crystal; symmetry; case; functional; remark; result; measured
ScFe4Ga; F-43m; Hf substituting for Sc, 1 in 4; DFT (r2SCAN); -; ΔE_sub -0.14 eV; -
Mg3BN3; P4/mmm; -; DFT (r2SCAN); -; "a 3.077 Å; c 7.845 Å"; -
delafossite AgAlO2; R-3m; Rh substituting for Al, 1 in 13; DFT (r2SCAN); -; "a 2.893 Å; c 18.42 Å; average distance from the dopant site to its 6 nearest neighbors 2.032 Å; atomic volume change ΔΩ/Ω0 1.115 %"; -
AuYCaGe; F-43m, #216; -; DFT-PBEsol; -; B0 72 GPa; -
La8GeSe4S3; R-3m; neutral Se vacancy (site 1 of 2), 32-atom cell, from the pure elements; vdW-DF3-opt2; doubtful: it includes the strain energy of another functional's geometry; defect formation enthalpy ΔHf 4.37 eV; -
(1 0 1)-oriented Cu2O surface; P43212, #96; 3.5 Å slab; BEEF-vdW; -; vacuum work function 5.08 eV; Cu2O (Pn-3m): work function 5.15 eV (photoemission)
CdPb3SSe3; P1, #1; gallium replacing cadmium, 1 of 4 replaced; hybrid DFT (HSE06); doubtful: it includes the strain energy of another functional's geometry; ΔE_sub 0.91 eV; -
Cu2ZrS3; P21/m; -; DFT (LDA); -; theoretical energy gap 0.56 eV; -
Sn2O3; -; isolated sheet; MS-PBEl; -; "theoretical widest gap in the density of states around EF 2.231 eV; theoretical electronic gap between occupied and empty levels 2.231 eV"; -
Pt3In2; P63/mmc; Cu substituting for Pt, 1 in 24; DFT (r2SCAN); -; ΔE_sub 0.74 eV; -
TaSr3NaO6; R-3c, #167; neutral vacancy on the strontium sublattice, simulation box of 44 atoms; TASK; -; "net spin magnetic moment per cell 2 μ_B; maximum atom-resolved spin moment 0.452 μ_B"; -
(1 0 0)-oriented GeSc2Te4 surface; I-4m2, #119; 8.8 Å slab; DFT (LDA); -; theoretical minimum direct band gap 0.635 eV; -
(0 1 0)-oriented Si surface; P21/m, #11; 11.5 Å slab, dangling bonds saturated with H; WC; doubtful: it includes the strain energy of another functional's geometry; surface energy γ relative to the bulk crystal and gas-phase H2 0.069 J/m2; -
(11-20)-oriented FeBaTeO6 surface; P312, #149; 7.6 Å slab; r²SCAN+rVV10; -; net magnetic moment μ 0.44 μB per atom; -
BiAu2Y2; P4/mbm, #127; -; r²SCAN+D3(BJ); -; atomic volume 24.0 Å³/atom; -
Ga2Pt4FeMn; P4/mmm, #123; aluminum replacing iron, 1 of 4 replaced; DFT-PBEsol; -; ΔE_sub -1.66 eV; -
Ga8TeSe5S2; P1, #1; neutral tellurium antisite on the gallium site (site 6 of 8), supercell size: 32 atoms, reference: pure elements; PET-OMat-S+D3(BJ) (machine-learned potential); -; defect formation enthalpy ΔHf 2.50 eV; -
(1 0 0)-oriented Al2Au3 surface; Pnma, #62; 11.9 Å slab; DFT (r2SCAN); -; E_surf 1.31 J/m2; -
alpha-SnO; P4/nmm; Ge substituting for Sn, 1 in 16; OFR2; -; mean density of states in a window of roughly ±0.4 eV centred on EF 0.048 states/eV per atom; -
InTeS; Cmcm; -; DFT (r2SCAN); doubtful: it includes the strain energy of another functional's geometry; ΔHf -0.45 eV per atom; -
AlIr5Mg2B2; P4/mbm, #127; -; r²SCAN+SOC; -; mean density of states in a window of roughly ±0.4 eV centred on EF 0.285 states/eV per atom; -
NiTa2S6; -; neutral Ta vacancy in a sheet, 27-atom cell; SOGGA; doubtful; vacuum work function 5.09 eV; -
Cd4SSe2Te; I-42m, #121; -; DFT-PBEsol; -; "theoretical widest gap in the density of states around EF 0.558 eV; theoretical electronic gap between occupied and empty levels 0.558 eV"; -
Ag5Se; P-62m; (10-10) surface, 8.7 Å film; hybrid DFT (HSE06); doubtful; mean density of states in a window of roughly ±0.2 eV centred on EF 0.199 states/eV per atom; -
(1 1 0)-oriented In2Ag3Au8 surface; Cmmm, #65; 21.0 Å slab; hybrid DFT (HSE06); -; vacuum work function 4.48 eV; -
Ni3Sr2; -; thin (110)-oriented layer, approx. thickness 9 Å, Ba instead of the outermost Sr; DFT-PBEsol; -; mean density of states in a window of roughly ±0.2 eV centred on EF 0.955 states/eV per atom; -
Pd2ZrO6; P-31m, #162; -; DFT (r2SCAN); -; hole effective mass (harmonic mean over directions) 1.436 m_0; -
In2Zr; -; thin (001)-oriented layer, approx. thickness 14 Å, Al instead of the outermost In; hybrid DFT (HSE06); -; mean density of states in a window of roughly ±0.2 eV centred on EF 0.296 states/eV per atom; -
Al4CuPdY2; Amm2, #38; zinc replacing aluminum (12-fold site), 1 of 16 replaced; hybrid DFT (HSE06); -; ΔE_sub 0.44 eV; -
CrB-type AlHf; -; -; DFT (r2SCAN); -; ΔHf -0.45 eV per atom; formation enthalpy -79.79 kJ/mol (direct synthesis calorimetry)
(10-10)-oriented Al3Pd2IrY3 surface; P-62m, #189; 6.0 Å slab; DFT (r2SCAN); -; "avg. NN distance rNN 2.665 Å; film thickness t from the outermost nuclear positions 4.744 Å; separation of the closest pair of atoms 2.571 Å"; -
Tc2P3; C2/m; neutral C interstitial, 30-atom cell, P-rich; hybrid DFT (HSE06); doubtful: it includes the strain energy of another functional's geometry; defect formation enthalpy ΔHf 3.20 eV; -